MgO2S2Zn3 [Pmm2] by DFT-LDA → mean electronic relative permittivity 7.086, long-wavelength refractive index (mean over directions) 2.662
MgSnTe2 [R-3m], under an applied pressure of 1 GPa by DFT (PBEsol) → density of states within about 0.2 eV of the Fermi level 0.031 states/eV per atom
In3BN2P2 [P-4m2], +0.75% biaxial strain in the (001) plane by DFT (r2SCAN) → density of states within about 0.2 eV of the Fermi level 0.088 states/eV per atom, energy relative to the unstrained cell 0.888 meV/atom, mean in-plane stress, positive in tension 1.174 GPa
Sr2Au3Pb [R-3m] by optB88-vdW → volume 25.8 Å³/atom
Ca2LiNS [P4/mmm] by PET-MAD-S 1.6+D3(BJ) (machine-learned potential) → elastic constant C44 41.75 GPa, Poisson's ratio (Hill average) 0.188, longitudinal speed of sound in a polycrystal 7.489 km/s, transverse speed of sound in a polycrystal 4.641 km/s, elastic Debye temperature 589.6 K
AgNaSe [Cmme], using the NaAgS cell parameters by DD-RSH-CAM → calculated band gap 3.53 eV
SrMgC4 [Cmmm] by DFT (PBEsol) (remark: without LO-TO splitting) → highest zone-center phonon frequency 1932 cm-1
CrTi2 [Cmcm], -1.5% (001) biaxial strain by DFT (PBEsol) → lowest optical phonon at the zone centre (negative if imaginary) 114.9 cm⁻¹
chalcopyrite zinc silicon arsenide by DFT-LDA → formation energy -0.17 eV/atom; vs measured: formation enthalpy = -92.9 kJ/mol
F6NaRhSr [P312] by DFT (r2SCAN) (remark: without LO-TO splitting) → highest zone-center phonon frequency 541 cm-1
Br4HgV [C2/m] by TASK (remark: not the ground state) → largest spin moment on one atom 2.738 μB
GeSi2Sn2 [R-3m], +0.8% (0001) biaxial strain by DFT (r2SCAN) → density of states within about 0.2 eV of the Fermi level 0.080 states/eV per atom, energy relative to the unstrained cell 1.286 meV/atom, mean in-plane stress, positive in tension 1.048 GPa
MgCd4Se2Te3 [R3m] by DFT (PBEsol) → bulk modulus 43 GPa
OPt2STe2 [Cm] by HSE12 → density of states within about 0.4 eV of the Fermi level 0.147 states/eV per atom
Cu2PtSn2 [P-6m2] by MS0 → density of states within about 0.2 eV of the Fermi level 0.260 states/eV per atom
CuFSeSr [P4/nmm] by WC → volume 17.9 Å³/atom; vs measured: volume = 18.25 Å³/atom (diffraction)
Co2NiSn4 [R-3m] by DFT (r2SCAN) → density of states within about 0.2 eV of the Fermi level 0.584 states/eV per atom
FrLi3S2 [P-3m1], -1% (10-10) biaxial strain by r2SCAN+D4+SOC → volume 32.5 Å³/atom
Ag3SbTe4 [C2/m] by HSE12 → calculated band gap 0.00 eV
AlRhRuTi [F-43m] by hybrid DFT (HSE06) → calculated smallest direct gap 0.558 eV
CdMg3S3Se [R3m] by DFT (PBEsol) → volume 23.9 Å³/atom
Br2Cl4Cs2Ti [C2/m] by DFT (PBEsol) → elastic Debye temperature 124.2 K
MoW4 [Fmmm] by DFT (r2SCAN) (remark: without LO-TO splitting) → highest zone-center phonon frequency 241 cm-1
delafossite YCuO2 [R-3m] by DFT (r2SCAN) → calculated smallest direct gap 2.992 eV